BaPt2Si in P63/mmc by DFT-HSE06 → formation energy from the elements -0.89 eV per atom
Ge₂CdS₂Te in P3̄m1, No. 164 by DFT-PBEsol → electron band mass 0.16 m_0
CoCu₇ in P2/m, No. 10 by DFT-PBEsol → average nearest-neighbor distance at the 12-coordinate Co site 2.506 angstrom
VPt₂S₆ in P3̄m1, No. 164, pressurized to 4 GPa by HSE12s → largest on-site spin moment 1.322 μB
CaClI in C2/m, No. 12 by r2SCAN+rVV10 → formation energy from the elements -2.42 eV per atom
Pd2Co3Pt2Ni in I-4m2 by EAM (force field) → volume per atom 12.9 A^3/atom
MnGa₂Se₄ in I4̄, No. 82, ε_[001] = -0.5%, uniaxial by DFT-PBEsol → volume per atom 24.2 A^3/atom [experiment: unstrained MnGa2Se4 (I-4): volume 24.76 Å³/atom (diffraction)]
Cs₂LuScSe₄ in R3̄m, No. 166 by DFT-HSE06 → elastic tensor component C33 82.37 GPa, elastic tensor component C44 23.77 GPa, Poisson's ratio from the Hill-averaged bulk and shear moduli 0.244, longitudinal wave velocity of the polycrystalline aggregate 3.625 km s⁻¹, polycrystalline transverse sound velocity 2.110 km s⁻¹, Debye characteristic temperature from elastic data 223.4 K
BeSiAs₂ in Amm2, No. 38 by revTPSS → formation energy from the elements -0.14 eV per atom
CdSiP2 in I-42d, -1.6% uniaxial strain along [110] by mTASK → harmonic mean of the directional hole effective masses 0.365 m_0 [experiment: unstrained CdSiP2 (chalcopyrite, I-42d): hole mass 0.7 m_e]
ZnTe in P63/mmc, at 4 GPa by vdW-DF2 → volume per atom 29.9 A^3/atom [experiment: ZnTe (F-43m) at ambient pressure: volume 28.22 Å³/atom (diffraction)]
ZrMn₆GaSn₅ in P6̄m2, No. 187 by DFT-PBEsol → polycrystalline transverse sound velocity 3.173 km s⁻¹, Debye characteristic temperature from elastic data 413.6 K
NaCuSe in Cmme, No. 67, +2% isotropic strain within the (001) plane by DFT-PBEsol → median energy of optical transitions 4.490 eV, ΔE vs. the undeformed cell 1.427 meV/atom, average in-plane normal stress (+ tensile, − compressive) 0.478 GPa
Nb₃MnFe₂ in P4/mmm, No. 123 by DFT-PBEsol (remark: doubtful: two programs disagree under PBEsol) → optical constant n at 589 nm 4.205, absorption index k at 589 nm 4.112, absorption index k at 193 nm 2.523
LaFe₄Al₈ in I4/mmm, No. 139, pressurized to 5 GPa by DFT-PBEsol → net magnetization 0.41 μB per atom
AuRhO2 in R-3m by DFT-PBEsol → bulk modulus K 194 GPa